We ran GGA-PBEsol on NbTi2Al6 [C222] and found that its volume per atom is 16.5 Å^3/atom. We ran GGA-PBE on Cd2SO [P4/mmm] (-1% biaxial strain in the (110) plane) and found that its volume per atom is 17.1 Å^3/atom. We ran MACE-MPA-0 (machine-learned potential) on Ni1 Rb2 Te2 [Immm] and found that its volume per atom is 34.9 Å^3/atom. When HfVO4 [Pmc21] (+1% uniaxial strain along [001], other dimensions held) is calculated with MACE-MPA-0 (machine-learned potential), the E_strained − E_unstrained is 0.969 meV atom⁻¹ and the σ_uniaxial (tensile > 0) is 1.639 GPa. When Cd1 Mg6 O8 Zn1 [P4/mmm] (-0.75% biaxial strain in the (001) plane) is calculated with HSE06@PBE, the calculated bandgap energy is 2.67 eV. When As4 Ge1 Rb2 Zn3 [C222] (+2% biaxial strain in the (001) plane) is calculated with PET-MAD-S 1.6 (machine-learned potential), the E_strained − E_unstrained is 3.111 meV atom⁻¹ and the ⟨σ∥⟩ (tension positive) is 0.944 GPa. We ran GGA-PBEsol on Li1 Mg1 P1 [Pnma] and found that its harmonic mean of the directional hole effective masses is 0.405 m_e, its modulus of rigidity (Hill average) is 41.58 GPa and its Young's modulus (Voigt–Reuss–Hill average) is 99.26 GPa. We ran LDA (VWN) on Pb1 S6 Zn5 [P3m1] and found that its electron effective mass is 0.92 m_e. When Hf1 Nb1 O8 Zr2 [R-3m] (at 2.5 GPa) is calculated with PET-OMat-S (machine-learned potential), the volume per atom is 10.9 Å^3/atom. We ran PBE+D3 on Ge1 O4 Zn3 [Cm] (at 6 GPa) and found that its volume per atom is 12.2 Å^3/atom. We ran WC on Co3 Cr1 Nb2 [P63/mmc] and found that its electronic density of states near the Fermi level (within about 0.4 eV) is 1.231 states/eV per atom. We ran LDA on Ge2Si [I4/mmm] and found that its volume per atom is 17.2 Å^3/atom. We ran PBE+U on Cs1 F6 Mn1 Na1 [F-43m] and found that its volume per atom is 17.7 Å^3/atom. We ran GGA-PBE on akimotoite (MgSiO3) [R-3] and found that its electron effective mass is 0.38 m_e. We ran GGA-PBEsol on Co3Se4 [C2/m] and found that its a-axis length is 11.53 Å, its length of lattice vector b is 3.518 Å, its cell length c is 6.051 Å, its density is 7.643 g/cm³, its average nearest-neighbor distance is 2.344 Å and its interaxial angle β in the conventional cell is 119.3 deg. Measurements on Co3Se4 (C2/m) find a = 12.1, b = 3.57, c = 6.18 Å (powder, diffraction, on the paper's own axes). Measurements on Co3Se4 (bornhardtite, Fd-3m) find a density of 6.166 g/cm³ (calculated from X-ray cell). We ran GGA-PBE on H1 O3 Ta1 [R3c] and found that its volume per atom is 9.1 Å^3/atom. When Hf5 N8 Si1 [F-43m] is calculated with GGA-PBE (remark: doubtful), the ε(0) is 79.5. When Li8 O6 Pt1 [R-3] (at 2.5 GPa) is calculated with GGA-PBEsol, the lowest optical phonon frequency at Γ (imaginary shown as negative) is 201.0 cm-1, the orientationally averaged electronic relative permittivity εr,∞ is 3.980, the n_avg (long-wavelength limit, mean over directions) is 1.995 and the birefringence Δn (ne − no) is 0.042. When Ag1 Ba1 Ge1 Li1 Se4 [I-4] is calculated with GGA-PBEsol, the volume per atom is 25.3 Å^3/atom. We ran PET-OMat-S (machine-learned potential) on Ir3 Ni3 Ti1 W1 [Pmm2] and found that its lowest optical phonon frequency at Γ (imaginary shown as negative) is 95.32 cm-1. We ran GGA-PBEsol on Co7 Fe8 Ni1 [P4/mmm] and found that its electronic density of states near the Fermi level (within about 0.4 eV) is 0.800 states/eV per atom, its near-EF spin polarization is -58.92 % and its maximum local spin moment is 2.797 Bohr magnetons. We ran HSE06@PBE on Ge1 Mg2 N4 Si1 [Pc] (+0.75% biaxial strain in the (010) plane) and found that its calculated bandgap energy is 4.75 eV. When Ga2 Ge2 Te5 [Cm] is calculated with PET-OMat-S (machine-learned potential) (remark: without LO-TO splitting), the highest-frequency Γ mode without LO–TO splitting is 185 cm-1. We ran r2SCAN+rVV10 on O1 Zn1 [P42/mnm] and found that its aggregate shear-wave velocity VS is 2.428 km/s and its ΘD (elastic) is 354.8 K. As measured, O1 Zn1 (P63mc) has a transverse speed of sound of 2.84 km/s (293 K). As measured, O1 Zn1 (wurtzite, P63mc) has a Debye temperature of 416 K (calorimetric, low-temperature limit). When ordered KCl0.5Br0.5 [R-3m] is calculated with HSE06@PBE, the calculated bandgap energy is 5.81 eV. We ran GGA-PBEsol on Co1 Ti1 [P4/nmm] and found that its volume per atom is 13.1 Å^3/atom. When a sheet of YI3 (on the lattice of BiI3) is calculated with GGA-PBE, the average nearest-neighbor distance is 3.053 Å, the thickness d from the bottommost to the topmost atom is 3.515 Å and the ⟨d⟩ from the Y site to its 6 NNs is 3.053 Å. When Ba2YCo4O8 [Cmmm] is calculated with MACE-MPA-0 (machine-learned potential), the lowest optical phonon frequency at Γ (imaginary shown as negative) is -42.99 cm-1. When Hf1 O8 Ti1 V2 [Cmm2] (+1.2% uniaxial strain along [100]) is calculated with MACE-MPA-0 (machine-learned potential), the volume per atom is 11.2 Å^3/atom. We ran PET-OMAD-S (machine-learned potential) on Cd1 Pb6 Se8 Zn1 [P2/m] and found that its bulk modulus K is 53 GPa. We ran HSE06@PBE on Al1 Ga2 P3 [I-4m2] (-0.5% uniaxial strain along [100]) and found that its calculated bandgap energy is 2.23 eV. We ran WC on Ru3Ir [Pmm2] (-1.5% biaxial strain in the (010) plane) and found that its calculated bandgap energy is 0.00 eV.